{"formula": "Ce2CoO4", "sg": "I4/mmm", "xc": "GGA-PBE", "volume [Å³/atom]": 13}
{"formula": "SiO2", "sg": "P6222", "case": "under biaxial strain of -0.8% in the (11-20) plane", "xc": "non-SCC DFTB (tight binding)", "volume [Å³/atom]": 13, "observed": "unstrained SiO2 (P6222): volume = 13.23 Å³/atom (diffraction)"}
{"formula": "Ba2ZrRuO6", "sg": "P4/mmm", "xc": "SevenNet-0 (machine-learned potential)", "volume [Å³/atom]": 14}
{"formula": "Ti3C2Si", "sg": "P63/mmc", "xc": "GGA-PBEsol", "volume [Å³/atom]": 12, "observed": "volume = 11.89 Å³/atom (diffraction)"}
{"formula": "Ni2GeSi", "sg": "Pmn21", "case": "+3% uniaxial strain along [100]", "xc": "DFT-LDA", "volume [Å³/atom]": 12}
{"formula": "HfSiN2", "sg": "P4/mmm", "xc": "PET-OMat-S (machine-learned potential)", "volume [Å³/atom]": 11}
{"formula": "Pb3HfZrNbO9", "sg": "P3m1", "xc": "GGA-PBEsol", "volume [Å³/atom]": 14}
{"formula": "Si5Ge2Sn3", "sg": "R3m", "case": "3 GPa", "xc": "DFT-LDA", "volume [Å³/atom]": 23}